Calculated properties

compound & symmetry & system & theory & remark & magnetic moment per atom [Bohr magnetons per atom] & lab value \\
\hline
tetragonal Fe$_{6}$PtMn & No. 123 & - & GGA-PBEsol & doubtful & 0.9 & - \\
Fe5Co3Ni2 & Cmmm & - & GGA-PBE & - & 2.0 & - \\
tetragonal PdNi & No. 99 & - & SCAN & - & 0.6 & - \\
tetragonal Fe$_{5}$B$_{2}$Si & No. 140 & - & GGA-PBEsol & - & 1.1 & saturation moment per atom = 1.169 μB (tetragonal Cr5B3-type, powder, 10 K, M(H) magnetisation) \\
cubic LiMn & No. 221 & on the lattice of MnV & DFT-LDA & - & 1.5 & - \\
orthorhombic ReVO$_{3}$F$_{2}$ & No. 63 & - & r2SCAN meta-GGA & - & 0.4 & - \\
rhombohedral Cr$_{4}$CaS$_{8}$ & No. 166 & spins alternating (10-10) planes & GGA-PBEsol & - & 0.0 & - \\
Co2PI & P-6m2 & on the lattice of Fe2PI & PW91 & - & 0.4 & - \\
monoclinic Zr$_{2}$NiCu$_{2}$F$_{14}$ & No. 12 & - & PBE+U & - & 0.1 & - \\
cubic GaMo$_{4}$Te$_{8}$ & No. 216 & - & GGA-PBE & - & 0.1 & - \\
L10 NiCo & - & at 15 GPa & r2SCAN meta-GGA & - & 1.3 & Co0.5Ni0.5 (alloy, Fm-3m) at ambient pressure: saturation moment per atom = 1.14 μB \\
rutile MoO2 & P42/mnm & - & rev-vdW-DF2 & - & 0.6 & - \\
orthorhombic TiZrRu$_{2}$N$_{4}$ & No. 65 & at 2 GPa & GGA-PBE & - & 0.1 & - \\
monoclinic V$_{5}$MoNaO$_{15}$ & No. 8 & - & r2SCAN meta-GGA & - & 0.1 & - \\
orthorhombic Ni$_{2}$CoMn & No. 47 & -3.6% uniaxial strain along [100] & r2SCAN meta-GGA & - & 0.0 & - \\
intermetallic Ti$_2$NbWCo$_8$ & Pmm2, no. 25 & +1% biaxial strain in the (010) plane & GGA-PBEsol & doubtful & 0.2 & - \\